Simulation summary

Formula & Space group & Method & Result \\
\hline
monoclinic LuFe$_{2}$O$_{5}$ & P2$_{1}$/c, #14 & r2SCAN+U & formation enthalpy -2.27 eV/atom \\
hexagonal TlMgF$_{3}$ & P6$_{3}$/mmc, #194 & a hybrid's calculation of manganese's light (HSE06 ΔSCF on r2SCAN+U's structure, scaled to measurement) & E$_{em}$(Mn²⁺) 2.23 eV \\